Within HSE06, a neutral vacant Cs site in rhombohedral CsLuTe$_{2}$ (R$\bar{3}$m, No. 166) (28-atom supercell) is found to have a calculated largest eigenvalue gap in the neighborhood of the Fermi level of 2.071 eV and a calculated energy of the lowest unoccupied state relative to the highest occupied state of 0.000 eV. A Te atom occupying a Zn lattice site (site 2 of 3) in monoclinic Zn$_{3}$Mo$_{2}$O$_{9}$ (P2$_{1}$/m, No. 11) (site fraction 1/6) was studied in PBEsol+U (remark: doubtful), where its calculated largest eigenvalue gap in the neighborhood of the Fermi level equals 1.583 eV. Within HSE06, a Sn atom occupying a Ga lattice site (site 2 of 3) in tetragonal Ag$_{3}$Ga$_{2}$AlSe$_{6}$ (I$\bar{4}$, No. 82) (site fraction 1/4) (remark: doubtful: a missing or small moment may come from starting with too little spin, or none) is found to have a calculated largest eigenvalue gap in the neighborhood of the Fermi level of 0.897 eV, a calculated energy of the lowest unoccupied state relative to the highest occupied state of 0.000 eV, a total spin moment m$_{s}$ of the cell of 0.000 Bohr magnetons and a maximum atom-resolved spin moment of 0.000 Bohr magnetons. Within revPBE0, MgBeSi2As4 (I-4) is found to have a calculated largest eigenvalue gap in the neighborhood of the Fermi level of 2.524 eV and a calculated energy of the lowest unoccupied state relative to the highest occupied state of 2.524 eV. Within HSE06, a neutral vacant Te site in trigonal LiLuTe$_{2}$ (P$\bar{3}$m1, No. 164) (36-atom supercell) (remark: doubtful: the moment doesn't fit the electron count, so bands are partly filled on this k-mesh) is found to have a calculated largest eigenvalue gap in the neighborhood of the Fermi level of 0.835 eV, a calculated energy of the lowest unoccupied state relative to the highest occupied state of 0.000 eV, a total spin moment m$_{s}$ of the cell of 0.787 Bohr magnetons and a maximum atom-resolved spin moment of 0.059 Bohr magnetons. Within r2SCAN+D3(BJ), a Mn atom occupying a Bi lattice site in monoclinic Bi$_{2}$Sb$_{2}$SeTe$_{5}$ (C2/m, No. 12) (site fraction 1/6) (remark: doubtful: the moment doesn't fit the electron count, so bands are partly filled on this k-mesh) is found to have a calculated largest eigenvalue gap in the neighborhood of the Fermi level of 0.582 eV and a calculated energy of the lowest unoccupied state relative to the highest occupied state of 0.000 eV. S substituting for Se (site 3 of 8) in Zr2SnPtSe8 (P3m1) (1 in 32) was studied in HSE06+D3(BJ), where its calculated largest eigenvalue gap in the neighborhood of the Fermi level equals 0.209 eV and its calculated energy of the lowest unoccupied state relative to the highest occupied state equals 0.209 eV. Within HSE12, a Ga atom occupying an In lattice site (site 1 of 6) in rhombohedral In$_{6}$AlP$_{6}$As (R3m, No. 160) (site fraction 1/18) is found to have a calculated largest eigenvalue gap in the neighborhood of the Fermi level of 1.526 eV and a calculated energy of the lowest unoccupied state relative to the highest occupied state of 1.526 eV. orthorhombic Sn$_{2}$STe (Pmc2$_{1}$, No. 26) was studied in HISS+SOC, where its calculated largest eigenvalue gap in the neighborhood of the Fermi level equals 0.700 eV and its calculated energy of the lowest unoccupied state relative to the highest occupied state equals 0.700 eV. Nb substituting for Si in orthorhombic Ba2SiO4 (Pnma) (1 in 4) was studied in HSE06, where its calculated largest eigenvalue gap in the neighborhood of the Fermi level equals 3.324 eV, its calculated energy of the lowest unoccupied state relative to the highest occupied state equals 1.757 eV, its total spin moment m$_{s}$ of the cell equals 1 Bohr magnetons and its maximum atom-resolved spin moment equals 0.463 Bohr magnetons. An I atom occupying a Te lattice site in tetragonal Ga$_{4}$SnSb$_{2}$Te (I$\bar{4}$2m, No. 121) (site fraction 1/4) was studied in HSE06, where its calculated largest eigenvalue gap in the neighborhood of the Fermi level equals 0.576 eV and its calculated energy of the lowest unoccupied state relative to the highest occupied state equals 0.000 eV. Within r2SCAN+rVV10, a Ca atom occupying a Sr lattice site in orthorhombic Sr$_{2}$SnO$_{4}$ (Cmce, No. 64) (site fraction 1/8) is found to have a calculated largest eigenvalue gap in the neighborhood of the Fermi level of 3.732 eV and a calculated energy of the lowest unoccupied state relative to the highest occupied state of 3.732 eV. Measurements on undoped Sr2SnO4 (Cmce) find an optical gap of 4.6 eV (roughly, at an unstated temperature, by optical absorption). Within r2SCAN, rhombohedral Mg$_{2}$InCr$_{3}$S$_{8}$ (R$\bar{3}$m, No. 166) (remark: not the ground state) is found to have a calculated largest eigenvalue gap in the neighborhood of the Fermi level of 1.420 eV and a calculated energy of the lowest unoccupied state relative to the highest occupied state of 1.420 eV. Within PBEsol, neutral antisite Ca on the Ba sublattice in orthorhombic BaCaMnTe$_{3}$ (Cmcm, No. 63) (36-atom supercell) (remark: not the ground state) is found to have a calculated largest eigenvalue gap in the neighborhood of the Fermi level of 0.384 eV and a calculated energy of the lowest unoccupied state relative to the highest occupied state of 0.384 eV. Within HSE06, Ge substituting for In (next to 3 As and 1 Sb) in In2Al6AsSb7 (P3m1) (1 in 6) is found to have a calculated largest eigenvalue gap in the neighborhood of the Fermi level of 0.270 eV and a calculated energy of the lowest unoccupied state relative to the highest occupied state of 0.000 eV. Within PBEsol, a Sr atom occupying a Ca lattice site in scheelite-type CaMoO$_{4}$ (I4$_{1}$/a, No. 88) (25% Sr doping) is found to have a calculated largest eigenvalue gap in the neighborhood of the Fermi level of 3.455 eV and a calculated energy of the lowest unoccupied state relative to the highest occupied state of 3.455 eV. Experimentally, undoped CaMoO4 (tetragonal scheelite, I41/a) has a band gap of 4.5 eV (single crystal, optical absorption). A Se atom occupying a Cu lattice site in CuMoO$_{4}$-III (site fraction 1/4) was studied in AM05 (remark: not the ground state), where its calculated largest eigenvalue gap in the neighborhood of the Fermi level equals 0.636 eV and its calculated energy of the lowest unoccupied state relative to the highest occupied state equals 0.000 eV. Within DD-r2SCANH, a Be atom occupying a Ga lattice site in 2H β-GaSe (site fraction 1/16) is found to have a calculated largest eigenvalue gap in the neighborhood of the Fermi level of 1.385 eV and a calculated energy of the lowest unoccupied state relative to the highest occupied state of 0.000 eV. As measured, undoped GaSe (P63/mmc) has a band gap of 1.98 eV (295 K, optical absorption). Within PBEsol+U, a P atom occupying a Si lattice site (site 1 of 2) in keatite (SiO$_{2}$) (P4$_{3}$2$_{1}$2, No. 96) (site fraction 1/12) is found to have a calculated largest eigenvalue gap in the neighborhood of the Fermi level of 5.431 eV and a calculated energy of the lowest unoccupied state relative to the highest occupied state of 0.000 eV. Experimentally, undoped SiO2 (quartz, P3121) has a band gap of 9.0 eV (approximate). monoclinic Sr$_{2}$MoO$_{5}$ (C2/m, No. 12) was studied in SG4, where its calculated largest eigenvalue gap in the neighborhood of the Fermi level equals 2.519 eV and its calculated energy of the lowest unoccupied state relative to the highest occupied state equals 2.519 eV. A Cr atom occupying a Hf lattice site in t-HfO$_{2}$ (site fraction 1/8) was studied in HSE06, where its calculated largest eigenvalue gap in the neighborhood of the Fermi level equals 4.270 eV, its calculated energy of the lowest unoccupied state relative to the highest occupied state equals 4.270 eV, its total spin moment m$_{s}$ of the cell equals 2 Bohr magnetons and its maximum atom-resolved spin moment equals 1.767 Bohr magnetons. In the lab, undoped HfO2 (phase not stated) shows a band gap of 5.68 eV. Within PBEsol+D3, GeS2 (P42/nmc) is found to have a calculated largest eigenvalue gap in the neighborhood of the Fermi level of 1.089 eV and a calculated energy of the lowest unoccupied state relative to the highest occupied state of 1.089 eV. In the lab, GeS2 (phase not stated) shows a band gap of 3.4 eV. Within PBEsol, SrNi2TeO6 (R3) is found to have a calculated largest eigenvalue gap in the neighborhood of the Fermi level of 0.558 eV and a calculated energy of the lowest unoccupied state relative to the highest occupied state of 0.558 eV. Within r2SCAN+D4, FrTl2F7 (Cmmm) is found to have a calculated largest eigenvalue gap in the neighborhood of the Fermi level of 2.628 eV and a calculated energy of the lowest unoccupied state relative to the highest occupied state of 2.628 eV.